Calculated properties

- GeSc2Se2Te2 in I-4m2, +1.5% biaxial strain in the (001) plane, other dimensions held: optB88-vdW calculated band gap 0.20 eV
- h-boron nitride, started as P63/mmc: rev-vdW-DF2 Voigt–Reuss–Hill shear modulus 92.93 GPa, E_VRH 227.8 GPa, relative energy vs. the P-6m2 polymorph 2.37 meV/atom, Poisson's ratio νH in the Hill approximation 0.226 [observed: Young's modulus 84.83 GPa (α, ceramic, 298 K, hot-pressed, parallel to pressing direction), Poisson's ratio 0.23 (hexagonal); BN (zincblende, F-43m): shear modulus 410 GPa (ceramic, resonance ultrasound spectroscopy with micromechanics correction)]
- monoclinic LaLuTa2O8 in #3: SCAN cell volume per atom 12.8 Å^3/atom
- hexagonal gallium monoarsenide in #194: GFN1-xTB (tight binding) elastic Debye temperature θD 200.3 K [observed: GaAs (zinc blende, F-43m): Debye temperature 360 K (calorimetric)]
- monoclinic Ge2STe in #8, at 8 GPa: r2SCAN longest S–neighbour distance in the first coordination sphere 2.525 Å, (V − V0)/V0 -15.42 %
- orthorhombic copper indium selenide in #31, +2% biaxial strain in the (010) plane, other dimensions held: PBE total energy per atom referenced to zero strain 6.849 meV/atom, average of the two in-plane principal stresses (tension taken as positive) 2.136 GPa
- MnP-type iron(III) phosphide: PBE lattice parameter a 5.159 Å, length of lattice vector b 3.049 Å, c-axis length 5.771 Å, ρ 6.353 g/cm3, avg. NN distance rNN 2.227 Å, shortest P–neighbor distance in the first coordination shell 2.227 Å [observed: a = 5.197, b = 3.099, c = 5.794 Å (orthorhombic MnP-type, 300 K, Pnma setting, diffraction, on the paper's own axes), density 6.07 g/cm³ (MnP type, 298 K)]
- wurtzite AlAs in P63mc: GW (G₀W₀@LDA) calculated direct band gap 2.185 eV [observed: AlAs (F-43m): smallest direct gap 3.13 eV]